Computed values

* fcc Ag: r²SCAN DOS within ~0.2 eV of E_F 0.258 states/eV per atom, mean Fermi velocity ⟨v_F⟩ 14.71 10⁵ m/s
* TiNb2C3 [P-3m1], in the unit cell of Hf2TiC3: PBE DOS within ~0.2 eV of E_F 0.368 states/eV per atom
* face-centered tetragonal In, +0.5% (001) biaxial strain: LDA DOS within ~0.2 eV of E_F 0.449 states/eV per atom, mean Fermi velocity ⟨v_F⟩ 14.89 10⁵ m/s, polarization-averaged intraband plasma energy 10.54 eV, basal-plane Drude plasma energy ħω_p 10.66 eV, c-axis Drude plasma frequency 10.29 eV, bulk resistivity × MFP, directional mean 7.060 10⁻¹⁶ Ω m² [experimental value: unstrained In (I4/mmm): plasma energy 10.9 eV (unrestricted Drude plus two-Lorentz fit)]
* SrGe2 [P6/mmm]: PW91 DOS within ~0.2 eV of E_F 0.439 states/eV per atom, mean Fermi velocity ⟨v_F⟩ 7.241 10⁵ m/s